DFT results

formula; symmetry; system; functional; remark; result; experimental value
Ca2Ta2O7; C2; -; revPBE; of the electrons alone, at long wavelengths; "refractive index 2.14; birefringence 0.0196"; -
wurtzite beryllia; -; -; r2SCAN meta-GGA; -; bulk modulus 220 GPa; bulk modulus = 228 GPa
Ba2BiInSe5; Cmc21; on the r2SCAN+rVV10 structure; r2SCAN0; -; calculated band gap 2.62 eV; optical gap = 1.4 eV (powder, 298 K, diffuse reflectance)
MnPSe3; R-3; -; SCAN; -; spin moment of Mn 4.39 μB; ordered moment = 4.74 μB (for Mn, 4.2 K, neutron powder diffraction)
Sn4As3; No. 166; -; r2SCAN+rVV10, corrected for spin-orbit coupling; -; energy of formation -0.08 eV per atom; -
YbAl2 (ytterbium dialuminide); No. 227; -; r2SCAN+rVV10; -; energy of formation -0.50 eV per atom; -
Sc2Co; No. 140; -; RPBE; -; "lattice constant a 6.371 Å; lattice constant c 5.692 Å"; a = 6.374, c = 5.616 Å (CuAl2 type)
CoP3; Im-3; -; MS2; -; "isotropic shear modulus 132 GPa; isotropic Young's modulus 306 GPa; isotropic Poisson's ratio 0.161; elastic constant C11 338 GPa; elastic constant C12 57.1 GPa; elastic constant C13 57.1 GPa"; -
rock-salt NaF; Fm-3m; -; DFT (PBE); -; energy of formation -2.71 eV per atom; formation enthalpy = -136.3 kcal/mol (NaCl structure, 298 K)
K3GdF6; No. 14; -; vdW-DF3-opt2; -; volume 18.8 Å³ per atom; -
α-dibismuth trimolybdenum dodecaoxide; -; at the r²SCAN equilibrium geometry; G₀W₀@r2SCAN, plus r2SCAN's shift by spin-orbit coupling; -; calculated band gap 3.99 eV; band gap = 2.88 eV
Sr2CdGe2OS6; No. 113; at the r²SCAN equilibrium geometry; PBE0; -; calculated least direct gap 4.35 eV; band gap = 3.13 eV (powder, 295 K, diffuse reflectance)
pyrochlore neodymium zirconate; -; -; vdW-DF2; without LO-TO splitting; top optical phonon 709 cm⁻¹; -
B1 calcium selenide; -; -; rVV10; -; bulk modulus 50 GPa; bulk modulus = 52 GPa (298 K, isothermal)
SrHfO3 (strontium hafnate); No. 62; -; vdW-DF2; -; calculated band gap 4.18 eV; SrHfO3 (Pnma): band gap = 6.1 eV (film, spectroscopic ellipsometry)
YCl3; C2/m; -; DFT (PBEsol); -; "lattice constant a 6.878 Å; lattice constant b 11.881 Å; lattice constant c 6.737 Å; cell angle β 109.16 degrees"; a = 6.92, b = 11.94, c = 6.44 Å (diffraction, on the paper's own axes)